Calculations on TaNb2VO10 (space group Pm) (+1% uniaxial strain along [010]) with HSEsol yield a theoretical smallest direct gap of 3.163 eV. With LDA (VWN), we obtain for Mn6InSnC2 (space group P4/mmm) a net moment of 0.72 μB per atom. Calculations on HfGeSi2O8 (space group C222) with PBEsol yield a volume of 10.4 Å³ per atom. With PBE+D3(BJ)-ATM, we obtain for Y2InN3 (space group P-3m1) (under 15 GPa pressure) (remark: without LO-TO splitting) a top optical phonon of 611 cm⁻¹. With rev-vdW-DF2, we obtain for AlBNP (space group P3m1) a lattice constant a of 2.586 Å, a lattice constant c of 9.061 Å, a density of 2.620 g/cm³ and a mean distance to the nearest neighbour of 2.039 Å. Calculations on Mo2Se3Te (space group P3m1) (-0.5% uniaxial strain along [11-20]) with TASK yield a theoretical smallest direct gap of 1.180 eV. Experiment gives Mo2Se3Te (alloy, P63/mmc) an optical gap of 1.42 eV (1 layer, photoluminescence peak). With HSE06@PBE, we obtain for NaYZr2O6 (space group Fm-3m) a theoretical band gap of 4.34 eV. With HSE06@PBE, we obtain for ordered Ga0.5AlIn0.5O3 (space group Cm) (+2% biaxial strain parallel to (001)) a theoretical band gap of 3.67 eV. With PBEsol, we obtain for NbTi2Mo3N6 (space group P3m1) a density of states within about 0.4 eV of the Fermi level of 0.521 states/eV per atom. Calculations on CaS2 (space group I4/mmm) with r2SCAN yield a mean electron mass of 0.59 electron masses. Calculations on ordered Cd0.5Zn0.5Al2O4 (space group F-43m) with MACE-MPA-0 (machine-learned potential) yield a longitudinal speed of sound in a polycrystal of 7.589 km/s, a transverse speed of sound in a polycrystal of 3.970 km/s and an elastic Debye temperature of 608.2 K. Calculations on TaSe2 (space group P63/mmc) (at 4 GPa) with PBE+D3(BJ) yield a density of states within about 0.2 eV of the Fermi level of 0.818 states/eV per atom, a Drude plasma energy (mean over directions) of 3.233 eV, a Drude plasma energy (in the basal plane) of 3.463 eV, a Drude plasma energy (along c) of 2.715 eV, a resistivity times mean free path, ρλ (mean over directions) of 15.00 10⁻¹⁶ Ω m² and a resistivity times mean free path, ρλ (in the basal plane) of 12.03 10⁻¹⁶ Ω m². In experiments on TaSe2 (P63/mmc), the plasma energy is 0.746 eV (along c, from the spectral weight below 2,000 cm⁻¹, by infrared reflectivity, on a single crystal). In experiments on TaSe2 (P63/mmc) at ambient pressure, the plasma energy is 0.746 eV (single crystal, along c, polarised reflectivity). With PBEsol, we obtain for Zr4TaC5 (space group I4/mmm) (+1.6% uniaxial strain along [100], other dimensions held) a density of states within about 0.2 eV of the Fermi level of 0.206 states/eV per atom, an energy relative to the unstrained cell of 4.564 meV/atom and a uniaxial stress, positive in tension of 7.502 GPa. With PBE, we obtain for SnSi4C5 (space group R3m) a hole mass (harmonic mean over directions) of 0.612 m_e, a shear modulus (Hill average) of 155.7 GPa, a Young's modulus (Hill average) of 364.8 GPa, an elastic constant C11 of 412.9 GPa and an elastic constant C12 of 88.26 GPa. Calculations on a 2D form of CuC2N2S2 with AM05 yield a work function of 5.72 eV. With PBE, we obtain for MgFeF4 (space group Cmmm) (under uniaxial strain of -2.25% in the [001] direction) a largest spin moment on one atom of 3.699 μB. Calculations on LaAgO2 (space group R-3m) with PET-OMAD-S (machine-learned potential) yield a volume of 18.9 Å³ per atom. Calculations on ordered Mg0.75Cd0.125Zn0.125O (space group Cmmm) with LDA yield a static permittivity of 12.6. With PBE, we obtain for TiMoSi (space group P-62m) a density of states within about 0.2 eV of the Fermi level of 0.926 states/eV per atom. With r2SCAN, we obtain for ordered Sn0.125Si0.375Ge0.5 (space group Pm) a theoretical band gap of 0.00 eV. Calculations on Sc3FeBC3 (space group Cm) with PBE yield a theoretical band gap of 0.00 eV. Calculations on TiSi3C4 (space group P3m1) (+0.8% biaxial strain parallel to (0001)) with PBEsol yield a lattice constant a of 3.147 Å, a lattice constant c of 20.67 Å, a density of 3.376 g/cm³, a mean distance to the nearest neighbour of 1.913 Å, a shortest distance from Ti to its first shell of neighbours of 1.966 Å and a longest distance from Ti to its first shell of neighbours of 2.069 Å. Calculations on wurtzite BP with LDA yield a longitudinal speed of sound in a polycrystal of 11.47 km/s, a transverse speed of sound in a polycrystal of 7.435 km/s and an elastic Debye temperature of 1081 K. In experiments on BP (F-43m), the Debye temperature is 985 K. Calculations on ScAgO3 (space group P63cm) (at 4 GPa) with PET-OMAD-S (machine-learned potential) yield a volume of 11.8 Å³ per atom.